Simulation summary

With DFT-PBE, we obtain for RbCrCl3 in P63/mmc a largest atomic moment of 3.38 μB, a magnetisation of 0.00 T and a lead of parallel spins over the best other order of -26 meV per magnetic atom.
With r²SCAN+U+rVV10, we obtain for CrF2 in Pca21 a largest atomic moment of 3.11 μB, a magnetisation of 1.21 T and a lead of parallel spins over the best other order of 3 meV per magnetic atom. Measurements on CrF2 (distorted rutile, P21/c) find an ordered moment of 3.96 μB (for Cr).
With DFT-r2SCAN, we obtain for GdYb₂SnN in No. 123 a largest atomic moment of 6.97 μB, a magnetisation of 0.00 T, a size of the spin polarisation at Fermi level of 0.0 % and a lead of parallel spins over the best other order of -5 meV per magnetic atom.
Calculations on MnVF₆ in No. 148 with r²SCAN+U yield a largest atomic moment of 4.21 μB, a magnetisation of 0.00 T and a lead of parallel spins over the best other order of -2.8 meV per magnetic atom.
Calculations on Gd₂MgSb₄ in No. 115 with r²SCAN+rVV10 yield a largest atomic moment of 7.11 μB, a magnetisation of 0.00 T, a size of the spin polarisation at Fermi level of 0.0 % and a lead of parallel spins over the best other order of -9 meV per magnetic atom.
With r²SCAN+U, we obtain for NaCrTiO₄ in No. 11 a largest atomic moment of 2.41 μB, a magnetisation of 0.00 T and a lead of parallel spins over the best other order of -8 meV per magnetic atom.
With DFT-r2SCAN, we obtain for Tl7Fe2O2Cl8 in I4/mmm a largest atomic moment of 3.53 μB, a magnetisation of 0.00 T and a size of the spin polarisation at Fermi level of 0.0 %.
Calculations on ScMoCl₆ in No. 10 with r²SCAN+rVV10 yield a largest atomic moment of 1.68 μB and a magnetisation of 0.00 T.
Calculations on Cs₂Cr₂O₅ in No. 199 with r²SCAN+U yield a largest atomic moment of 1.34 μB, a magnetisation of 0.00 T and a lead of parallel spins over the best other order of -34 meV per magnetic atom.
Calculations on Cs2Co2O5 in Aea2 with r²SCAN+U yield a largest atomic moment of 2.79 μB, a magnetisation of 0.00 T and a lead of parallel spins over the best other order of -438.5 meV per magnetic atom.
Calculations on Ac₂NiO₄ in No. 71 with r²SCAN+U+rVV10 yield a largest atomic moment of 1.61 μB, a magnetisation of 0.00 T and a lead of parallel spins over the best other order of -108 meV per magnetic atom.
Calculations on Ra₂TaMoO₆ in No. 225 with DFT-r2SCAN yield a largest atomic moment of 1.58 μB, a magnetisation of 0.00 T and a lead of parallel spins over the best other order of -104 meV per magnetic atom.
With r²SCAN+U, we obtain for La₄Fe₃O₁₂ in No. 5 a largest atomic moment of 4.00 μB and a magnetisation of 0.44 T.
Calculations on LiCuMnSe₂ in No. 82 with DFT-r2SCAN yield a largest atomic moment of 4.18 μB, a magnetisation of 0.00 T and a lead of parallel spins over the best other order of -97 meV per magnetic atom.
With DFT-r2SCAN, we obtain for MnFe2IrO8 in P2 a largest atomic moment of 3.70 μB, a magnetisation of 0.01 T, a size of the spin polarisation at Fermi level of 45 % and a lead of parallel spins over the best other order of -67 meV per magnetic atom.
With r²SCAN+U, we obtain for BaNiO₂ in No. 47 a largest atomic moment of 1.58 μB, a magnetisation of 0.00 T and a lead of parallel spins over the best other order of -129.9 meV per magnetic atom.
With DFT-r2SCAN, we obtain for Cr₃Zr₄S₈ in No. 164 a largest atomic moment of 3.42 μB, a magnetisation of 0.50 T, a size of the spin polarisation at Fermi level of 2 % and a lead of parallel spins over the best other order of 36 meV per magnetic atom.
With r²SCAN+U, we obtain for VBrCl in I41md a largest atomic moment of 2.51 μB, a magnetisation of 0.00 T and a lead of parallel spins over the best other order of -15 meV per magnetic atom.
Calculations on Gd₂Si₂B₃ in No. 71 with DFT-PBE yield a largest atomic moment of 7.03 μB, a magnetisation of 1.51 T, a size of the spin polarisation at Fermi level of 38 % and a lead of parallel spins over the best other order of 0.0 meV per magnetic atom.
Calculations on K₂MnSe₂ in No. 72 with DFT-PBE yield a largest atomic moment of 3.92 μB, a magnetisation of 0.00 T and a lead of parallel spins over the best other order of -250 meV per magnetic atom.
With DFT-r2SCAN, we obtain for CrVAsO6 in P42nm a largest atomic moment of 2.29 μB and a magnetisation of 0.00 T.
Calculations on perovskite gadolinium orthochromite with PBE+U yield a largest atomic moment of 6.78 μB, a magnetisation of 0.81 T and a lead of parallel spins over the best other order of -24 meV per magnetic atom.
With r²SCAN+U, we obtain for CoFe₂TcO₆ in No. 146 a largest atomic moment of 3.91 μB, a magnetisation of 0.00 T and a lead of parallel spins over the best other order of -216.2 meV per magnetic atom.
With r²SCAN+U, we obtain for Ni2(AsO4)F in I41/amd a largest atomic moment of 1.72 μB, a magnetisation of 0.00 T and a lead of parallel spins over the best other order of -9 meV per magnetic atom.
With r²SCAN+U, we obtain for MnPO₃ in No. 162 a largest atomic moment of 4.26 μB, a magnetisation of 0.00 T and a lead of parallel spins over the best other order of -71 meV per magnetic atom.
With r²SCAN+rVV10, we obtain for pyrite-type NiS2 in Pa-3 a largest atomic moment of 1.29 μB, a magnetisation of 0.00 T and a lead of parallel spins over the best other order of -90 meV per magnetic atom. As measured, NiS2 (Pa-3) has an ordered moment of 1.17 μB (for Ni, 4.2 K, neutron powder diffraction).
With DFT-r2SCAN, we obtain for CdReF₆ in No. 148 a largest atomic moment of 1.49 μB, a magnetisation of 0.00 T and a lead of parallel spins over the best other order of -1 meV per magnetic atom.
Calculations on Cs₂AgCuCl₅ in No. 123 with r²SCAN+rVV10 yield a largest atomic moment of 0.46 μB, a magnetisation of 0.00 T, a size of the spin polarisation at Fermi level of 0.0 % and a lead of parallel spins over the best other order of -13 meV per magnetic atom.
With r²SCAN+U+rVV10, we obtain for Cs₃CoCl₅ in No. 140 (remark: the magnetic order is undecided) a largest atomic moment of 2.57 μB, a magnetisation of 0.12 T and a lead of parallel spins over the best other order of 0.0 meV per magnetic atom. In experiments on Cs3CoCl5 (I4/mcm), the ordered moment is 3.2 μB (tetragonal, for Co, neutron diffraction).
Calculations on CoFe₃O₆ in No. 8 with r²SCAN+U yield a largest atomic moment of 3.89 μB, a magnetisation of 0.11 T and a lead of parallel spins over the best other order of -266 meV per magnetic atom.
With DFT-r2SCAN, we obtain for CsCr₅Te₄Se₄ in No. 12 a largest atomic moment of 3.04 μB, a magnetisation of 0.49 T, a size of the spin polarisation at Fermi level of 99 % and a lead of parallel spins over the best other order of 12 meV per magnetic atom.
Calculations on CsFeSnSe₃ in No. 69 with r²SCAN+rVV10 yield a largest atomic moment of 3.33 μB, a magnetisation of 0.00 T and a lead of parallel spins over the best other order of -326 meV per magnetic atom.